Simulation summary

Ag2CdSnTe3S (space group Cm)
functional: QSGW with the vertex
quasiparticle band gap from QSGW including vertex corrections: 0.87 eV
lowest direct QP bandgap (QSGW incl. vertex correction): 0.90 eV

Mg2Zn2Te3Se (space group C2)
functional: QSGW with the vertex
quasiparticle band gap from QSGW including vertex corrections: 3.27 eV
lowest direct QP bandgap (QSGW incl. vertex correction): 3.27 eV

CuMg2GaSe4 (space group I-42m)
functional: QSGW with the vertex
quasiparticle band gap from QSGW including vertex corrections: 2.66 eV
lowest direct QP bandgap (QSGW incl. vertex correction): 2.66 eV

LiTlCdSe3 (space group Cm)
functional: QSGW with the vertex
quasiparticle band gap from QSGW including vertex corrections: 1.87 eV
lowest direct QP bandgap (QSGW incl. vertex correction): 1.87 eV

Zn2SnGeAs4 (space group I-4)
functional: QSGW with the vertex
quasiparticle band gap from QSGW including vertex corrections: 0.97 eV
lowest direct QP bandgap (QSGW incl. vertex correction): 0.97 eV

ZrSiO4 (space group I41/amd)
functional: QSGW with the vertex
quasiparticle band gap from QSGW including vertex corrections: 8.16 eV
lowest direct QP bandgap (QSGW incl. vertex correction): 8.47 eV
experiment: band gap 7.1 eV (estimate from synchrotron-excited luminescence spectra)

CdInSbTe (space group R3m)
functional: QSGW with the vertex
quasiparticle band gap from QSGW including vertex corrections: 0.89 eV
lowest direct QP bandgap (QSGW incl. vertex correction): 0.89 eV

MgCN2 (space group R-3m)
functional: QSGW with the vertex
quasiparticle band gap from QSGW including vertex corrections: 7.19 eV
lowest direct QP bandgap (QSGW incl. vertex correction): 7.57 eV

Ga2TeS2 (space group I41md)
functional: QSGW with the vertex
quasiparticle band gap from QSGW including vertex corrections: 3.66 eV
lowest direct QP bandgap (QSGW incl. vertex correction): 3.77 eV

BeZnGe2As4 (space group I-42m)
functional: QSGW with the vertex
quasiparticle band gap from QSGW including vertex corrections: 0.72 eV
lowest direct QP bandgap (QSGW incl. vertex correction): 0.95 eV

RbZn4P3 (space group P4/mmm)
functional: QSGW with the vertex
quasiparticle band gap from QSGW including vertex corrections: 1.27 eV
lowest direct QP bandgap (QSGW incl. vertex correction): 1.27 eV

CuCdAlTe3 (space group C2221)
functional: QSGW with the vertex
quasiparticle band gap from QSGW including vertex corrections: 2.11 eV
lowest direct QP bandgap (QSGW incl. vertex correction): 2.11 eV

Cd2Ge2AsP3 (space group C2)
functional: QSGW with the vertex
quasiparticle band gap from QSGW including vertex corrections: 1.38 eV
lowest direct QP bandgap (QSGW incl. vertex correction): 1.38 eV

CaCrO4 (space group I41/amd)
functional: QSGW with the vertex
quasiparticle band gap from QSGW including vertex corrections: 5.19 eV
lowest direct QP bandgap (QSGW incl. vertex correction): 5.19 eV

MgInGaTe4 (space group I-4)
functional: QSGW with the vertex
quasiparticle band gap from QSGW including vertex corrections: 2.53 eV
lowest direct QP bandgap (QSGW incl. vertex correction): 2.53 eV

Cd2Si2As3P (space group C2)
functional: QSGW with the vertex
quasiparticle band gap from QSGW including vertex corrections: 1.96 eV
lowest direct QP bandgap (QSGW incl. vertex correction): 1.96 eV

Sb2Se2S (space group R-3m)
functional: QSGW with the vertex
quasiparticle band gap from QSGW including vertex corrections: 0.48 eV
lowest direct QP bandgap (QSGW incl. vertex correction): 0.48 eV
experiment: Sb2Se2S (alloy, Pnma): band gap 1.25 eV (nanostructure, optical absorption)

Bi2S3 (space group R-3m)
functional: QSGW with the vertex
quasiparticle band gap from QSGW including vertex corrections: 1.21 eV
lowest direct QP bandgap (QSGW incl. vertex correction): 1.21 eV
experiment: Bi2S3 (Pnma): smallest direct gap 1.7 eV (electrodeposited film); Bi2S3 (phase not stated): band gap 1.3 eV (direct, approximate)

MgHg2Se3 (space group Imm2)
functional: QSGW with the vertex
quasiparticle band gap from QSGW including vertex corrections: 1.32 eV
lowest direct QP bandgap (QSGW incl. vertex correction): 1.32 eV

BeB2C2 (space group Pmmn)
functional: QSGW with the vertex
quasiparticle band gap from QSGW including vertex corrections: 1.64 eV
lowest direct QP bandgap (QSGW incl. vertex correction): 2.00 eV

ZnAlPS (space group R3m)
functional: QSGW with the vertex
quasiparticle band gap from QSGW including vertex corrections: 3.46 eV
lowest direct QP bandgap (QSGW incl. vertex correction): 3.50 eV

Pb2ZnO5 (space group Cmcm)
functional: QSGW with the vertex
quasiparticle band gap from QSGW including vertex corrections: 1.94 eV
lowest direct QP bandgap (QSGW incl. vertex correction): 2.16 eV

zinc-blende MgSe (space group F-43m)
functional: QSGW with the vertex
quasiparticle band gap from QSGW including vertex corrections: 4.74 eV
lowest direct QP bandgap (QSGW incl. vertex correction): 4.74 eV
experiment: band gap 4.05 eV (zinc blende, 300 K)

ordered Ga0.25Al0.75Sb (space group P-43m)
functional: QSGW with the vertex
quasiparticle band gap from QSGW including vertex corrections: 1.33 eV
lowest direct QP bandgap (QSGW incl. vertex correction): 1.54 eV